r²SCAN gives TiV₅C₆ (space group C2/m) a total magnetic moment per atom of 0.0 μB/atom. r²SCAN gives Sr3Cd3Si4O14 (space group Cm) a total magnetic moment per atom of 0.0 μB/atom. r²SCAN predicts that wurtzite MnO (space group P6₃mc) has a total magnetic moment per atom of 0.0 μB/atom. When ZrMnP (Pnma) is measured, the net moment is 0.633 μB/atom (at 50 K, by magnetometry, on a single crystal). r²SCAN gives ZrMnP (space group Pnma) (remark: the magnetic order is undecided) a total magnetic moment per atom of 0.7 μB/atom.